DFT results

Hg3Sb [Pm-3m]; LDA; E_form 0.12 eV atom⁻¹
Ti2NbCu3 [P3m1], at 15 GPa; PBEsol; DOS within ~0.2 eV of EF 0.950 states/eV per atom
ordered InSb0.8As0.2 [R3m]; PBEsol; E_form -0.09 eV atom⁻¹
ordered Hf0.5Zr0.5Si0.5Ge0.5 [Pm]; r²SCAN; DOS within ~0.2 eV of EF 0.291 states/eV per atom
15R-silicon carbide [R3m]; PET-OMat-S (machine-learned potential); atomic volume 10.5 A^3/atom [experiment: SiC (P3m1): volume = 10.35 Å³/atom (diffraction)]
silver copper sulfide [P4/nmm]; LAK (remark: doubtful); DOS within ~0.2 eV of EF 0.033 states/eV per atom
AlFeCo2 [P4/mmm]; PBEsol; total magnetic moment per atom 1.20 μ_B/atom [experiment: AlFeCo2 (L2_1, Fm-3m): saturation moment per atom = 1.23 μB]
Sr2SO [P4/mmm]; r²SCAN; theoretical density 4.017 g/cm3; nearest-neighbor distance averaged over all atoms 2.846 Å; unit-cell edge length a 4.025 Å; c 5.697 Å; average nearest-neighbor distance at the 6-coordinate Sr site 2.847 Å
Au9HgSn2 [C2], +3% (001) biaxial strain, out-of-plane dimension fixed; LDA; calculated bandgap energy 0.00 eV
InAl2P2N [P3m1]; r²SCAN+D3(BJ)-ATM (remark: doubtful: the cell is unstable against strain in DFT); polycrystalline shear modulus in the Voigt-Reuss-Hill approximation 32.03 GPa; polycrystalline Young's modulus (Hill) 86.63 GPa; second-order elastic constant C11 126.2 GPa; second-order elastic constant C12 88.49 GPa; second-order elastic constant C13 58.56 GPa; second-order elastic constant C33 227.0 GPa
Cu3AgBr4 [P-43m], +2% equibiaxial strain in (001); HSE06; calculated minimum vertical band gap 2.022 eV
rock salt yttrium phosphide [Fm-3m]; PBEsol; atomic volume 22.0 A^3/atom [experiment: volume = 22.69 Å³/atom (diffraction)]
Co3NiSi4 [R3], -1% equibiaxial strain in (0001); PBEsol; atomic volume 10.5 A^3/atom
α-vanadium pentoxide; PBEsol; bulk modulus K 57 GPa [experiment: bulk modulus = 50 GPa]
NbPtTe4 [P2/m]; PBE+D3(BJ); average nearest-neighbor distance at the 6-coordinate Nb site 2.786 Å
B8N7P [Pm], -1.6% [010] uniaxial strain; GFN1-xTB (tight binding); total energy per atom referenced to zero strain 3.843 meV atom⁻¹; uniaxial stress (tension positive) -11.72 GPa